Simulation summary

LaAcCuS4 (P21/m) by r2SCAN => CIE 1976 a* coordinate -2
Cu2Nb8O21 (C2/m) by r2SCAN with spin–orbit coupling (remark: The undoped crystal's own electrons and holes change the coefficient by 10 μV/K or more up to 10¹⁸ per cm³ at 600 K and up to 10¹⁹ at 900 K, and the second set's often at heavier doping and lower temperature too. Those values, of which some even have their sign reversed, hang on the gap, and on giving electrons and holes the same relaxation time. r2SCAN usually makes a gap too narrow. HSE06 gives these bands a gap of 2.09 eV; The holes are so heavy that they may hop rather than move in bands, which the calculation assumes) => intrinsic S at T = 900 K along the principal axis with the second-largest σ -21 μV/K, Seebeck coeff. (intrinsic, 3rd most conductive direction, 600 K) -43 μV/K
BaCaMgSb2 (Cmc21) by HSE06 with spin–orbit coupling => intrinsic thermopower at 300 K with a scattering rate proportional to the density of states 137 μV/K, intrinsic thermopower at 600 K with a scattering rate proportional to the density of states -1 μV/K, intrinsic thermopower at 900 K with a scattering rate proportional to the density of states -48 μV/K
BaLa₂N₄Ti (Cmcm) by HSE06 with spin–orbit coupling => undoped a-axis Seebeck coefficient at 900 K -592 μV/K, thermopower S (undoped, b direction, 900 K) -1156 μV/K, intrinsic Scc(900 K) -1157 μV/K
ordered Hf₀.₅Zr₀.₅O₂ (P2₁), Sb atom occupying a Zr lattice site by DD-RSH-CAM => (1+/1−) thermodynamic transition level above the valence band edge 4.00 eV, (1+/1−) thermodynamic transition level below the conduction band edge 2.76 eV
cubic Laves phase HfV₂ by revPBE => bulk elastic modulus 128 GPa; vs experimental value: bulk modulus = 117 GPa (sound velocity)
Y3MgAgAu2Ga2 (Amm2) by r2SCAN => Au-site Vzz 22.3 ×10²¹ V/m², EFG asymmetry parameter η at the Au site 0.35, magnitude of the Au quadrupole coupling constant 295 MHz, frequency of the uppermost Au NQR line 150 MHz
Ir₂Si₃ (P6₃/mmc), Ir-193 Mossbauer data by r2SCAN => nuclear quadrupole splitting of Ir -3.74 mm/s, Ir-site Vzz -24.3 ×10²¹ V/m², EFG asymmetry parameter η at the Ir site 0.00
F₈Sc₂Sr (C2/m), Hf atom occupying a Sc lattice site, in the growth that favours it most by r2SCAN with HSE06 band edges (remark: further charges may be stable) => defect formation energy at mid-gap -2.43 eV
GaTi₂V (P4/mmm) by r2SCAN with spin–orbit coupling => anisotropy constant K 0.028 MJ/m³, anisotropy energy E_ani 0.011 meV per magnetic atom
FeIrZn (Cmcm) by r2SCAN => Ir-site Vzz -8.40 ×10²¹ V/m², EFG asymmetry parameter η at the Ir site 0.60, magnitude of the Ir quadrupole coupling constant 166 MHz, frequency of the uppermost Ir NQR line 87.7 MHz
Cs₂Ni₂S₄U (C2/m) by r2SCAN => Cs-site Vzz -11.8 ×10²¹ V/m², EFG asymmetry parameter η at the Cs site 0.02, magnitude of the Cs quadrupole coupling constant 0.975 MHz, frequency of the uppermost Cs NQR line 0.209 MHz, Ni-site Vzz -2.88 ×10²¹ V/m², EFG asymmetry parameter η at the Ni site 0.48
P₃Rb₂ (Fmmm) by HSE06 with spin–orbit coupling => intrinsic thermopower at 600 K with a scattering rate proportional to the density of states -23 μV/K, intrinsic thermopower at 900 K with a scattering rate proportional to the density of states 156 μV/K
I41/amd YSi2(103) on R-3m GeSb2Te4(0001) by r2SCAN+rVV10 with HSE06 band edges (remark: this method failed a lab check: a barrier's change between two metals on one substrate) => Schottky barrier to the conduction band -0.09 eV, Schottky barrier to the valence band 0.22 eV
Pt₂Sc₃ (R3̄) by r2SCAN => Pt-site Vzz -27.7 ×10²¹ V/m², EFG asymmetry parameter η at the Pt site 0.17
Au₄Cd₂Sr (I4/mmm) by r2SCAN => Au-site Vzz 11.1 ×10²¹ V/m², EFG asymmetry parameter η at the Au site 0.88